Computed values

| Compound | Space group | System | Theory | Remark | Result | measured |
|---|---|---|---|---|---|---|
| ordered W0.5Mo0.5O2 | P-6m2 | - | PBE+D3(BJ) | - | elastic stiffness constant C13 9.96 GPa; elastic stiffness constant C33 58.38 GPa; elastic stiffness constant C44 10.79 GPa | - |
| BiSb3Te6 | - | 2D sheet | HSE06 hybrid DFT | - | theoretical E_gap 1.1 eV | - |
| ordered Hg0.5Zn0.5F2 | Cmmm | - | HSE06@PBE | - | theoretical E_g^dir 3.531 eV | - |
| Mn2AsBr | P3m1 | at 1 GPa | rVV10 | - | total magnetic moment per atom 0.0 μ_B/atom | - |
| lead ruthenium zirconium oxide PbRu2ZrO6 | P4/mmm | - | DFT (PBEsol) | - | softest optical mode frequency at q = 0 (negative if unstable) -295.9 1/cm | - |
| hafnium zirconium titanium nitride HfZrTiN3 | P3m1 | - | PET-MAD-S 1.6 (machine-learned potential) | - | softest optical mode frequency at q = 0 (negative if unstable) 115.4 1/cm | - |
| Sr3HfZrO7 | I4mm | - | DFT (PBEsol) | - | enthalpy of formation -3.3 eV/atom | - |
| α-gallium(III) nitride | - | at 10 GPa | DFT (PBE) | without LO-TO splitting | top zone-centre optical mode 699 1/cm | GaN (P63mc) at ambient pressure: highest zone-centre phonon 692 cm⁻¹ (300 K, inelastic x-ray scattering) |
| fcc elemental antimony | Fm-3m | - | r2SCAN meta-GGA | - | DOS within ~0.2 eV of E_F 0.687 states/eV per atom; Fermi-surface average of v_F 14.10 10⁵ m/s | - |
| ZrGeSi2O8 | C2/m | +0.8% biaxial strain in the (001) plane | GLLB-SC | - | electron effective mass 0.47 m₀ | - |
| lithium cadmium tin sulfide Li2CdSnS4 | Pmn21 | +3% isotropic strain within the (010) plane | r2SCAN meta-GGA | - | cell volume per atom 24 Å^3/atom | unstrained Li2CdSnS4 (Pmn21): volume 22.48 Å³/atom (296 K, diffraction) |
| BeZnSeTe | Pmm2 | +3.6% biaxial strain in the (100) plane, other dimensions held | GW (G0W0 from PBE) | - | theoretical E_gap 2.1 eV | - |
| NiFeGaO4 | Imma | - | PBE+U | - | enthalpy of formation -1.8 eV/atom | - |
| InAlP2 | P-4m2 | - | GW (G0W0 from PBE) | - | theoretical E_gap 2.2 eV | Al0.5In0.5P (alloy, F-43m): smallest direct gap 2.69 eV (film, 5 K) |
| strontium hafnium ruthenium oxide Sr2HfRuO6 | I4/m | +2% isotropic strain within the (001) plane | r2SCAN meta-GGA | - | total magnetic moment per atom 0.2 μ_B/atom | - |
| PbGeCO | P3m1 | - | r2SCAN meta-GGA | - | theoretical E_gap 0.0 eV | - |